- monoclinic Zn6SnS3Se4 [Cm, No. 8]: DFT-PBEsol V/N 25.6 Å³ per atom
- Ti6IrBi [Pm-3], at 6 GPa: r2SCAN+SOC V/N 16.3 Å³ per atom
- hexagonal YC [P-6m2, No. 187]: SevenNet-l3i5 (machine-learned potential) V/N 15.2 Å³ per atom
- monoclinic LaRuPbSi [P21/m, No. 11]: vdW-DF3-opt1 V/N 22.1 Å³ per atom
- Pt2NiGe [Fmmm]: DFT-r2SCAN V/N 13.9 Å³ per atom
- BaSeP2O8 [C2/m]: DFT-r2SCAN V/N 13.8 Å³ per atom
- cubic MgLaYAl [F-43m, No. 216]: DFT-r2SCAN V/N 27.1 Å³ per atom
- triclinic Ag3AuHg2O8 [P-1, No. 2]: DFT-PBEsol V/N 12.8 Å³ per atom
- tetragonal IrCu2Ni [I4/mmm, No. 139], -1.6% (100) biaxial strain: DFT-PBEsol V/N 11.8 Å³ per atom
- rhombohedral IrCo3Pt [R3m, No. 160]: DFT-r2SCAN V/N 12.8 Å³ per atom
- orthorhombic BeCdZnSe3 [Imm2, No. 44], uniaxial [010] strain of -2.4%: MACE-MPA-0 (machine-learned potential) V/N 23.0 Å³ per atom
- tetragonal Na2ZnSnSe4 [I-42m, No. 121], ordered I-42m structure with 33% unlike-atom pairs: DFT-HSE06 V/N 23.9 Å³ per atom
- Li2AlGaSe4 [I-4]: DFT-HSE06 V/N 23.3 Å³ per atom
- orthorhombic AgF2 [Immm, No. 71], +4.5% (010) biaxial strain: r2SCAN+D3(BJ) V/N 14.0 Å³ per atom; vs measured: unstrained AgF2 (Pbca): volume = 13.59 Å³/atom (diffraction)
- bcc In: DFT-PBEsol V/N 25.9 Å³ per atom; vs measured: In (I4/mmm): volume = 26.02 Å³/atom (diffraction)
- cubic TiBi [Pm-3m, No. 221]: DFT-r2SCAN V/N 21.6 Å³ per atom
- orthorhombic BaMn2NP [Cmcm, No. 63]: DFT-PBEsol (remark: not the ground state) V/N 14.5 Å³ per atom
- trigonal In2Al4As5Bi [P3m1, No. 156], -2.25% (0001) biaxial strain: AM05 V/N 25.3 Å³ per atom
- hexagonal Zr3S [P6322, No. 182]: mBEEF V/N 21.5 Å³ per atom
- NbZrGe2O8 [P-42m]: DFT-PBEsol V/N 10.6 Å³ per atom
- InAl4PAs4 [Imm2]: GFN1-xTB (tight binding) V/N 22.5 Å³ per atom
- tetragonal Ru4Rh3 [I4/mmm, No. 139]: DFT-r2SCAN V/N 13.7 Å³ per atom
- V3W2 [C2/m]: BEEF-vdW V/N 14.5 Å³ per atom
- trigonal PdPtNiTe6 [P312, No. 149]: MACE-MPA-0 (machine-learned potential) V/N 25.1 Å³ per atom